DFT results

| crystal | symmetry | system | theory | atomic volume [Å3/atom] | measured |
|---|---|---|---|---|---|
| Au$_{2}$PdPt | No. 10 | - | PET-MAD-S 1.6 (machine-learned potential) | 16.3 | - |
| Fe$_{2}$As (diiron arsenide) | No. 129 | - | PET-OMat-S (machine-learned potential) | 13.4 | volume = 13.10 Å³/atom (diffraction) |
| SnZnTe2 | I4/mcm | - | DFT (LDA) | 25.3 | - |
| ZnCaO$_{2}$ | No. 156 | -4.5% biaxial strain in the (11-20) plane | MACE-MPA-0 (machine-learned potential) | 14.7 | - |
| Ta2NbN3 | P-6 | - | DFT-PBE | 11.6 | - |
| Cd4S3Se | P3m1 | - | DFT-PBEsol | 25.6 | - |
| rock-salt SnP | Fm-3m | +4.5% uniaxial strain along [001] | DFT-PBEsol | 21.6 | - |
| Ni6MgAlC2 | P4/mmm | at 5 GPa | DFT-PBE | 10.7 | - |